First-principles data

| Crystal | Space group | Theory | Result | lab value |
|---|---|---|---|---|
| LiBeP | F-43m | r²SCAN+rVV10 | atomic volume 12.9 Å3/atom | LiBeP (P4/nmm): volume 13.15 Å³/atom (diffraction) |
| NaIrSn4 | I4/mcm | r²SCAN, from the optical spectrum | plasma frequency ω_p of the free electrons 2.66 eV | - |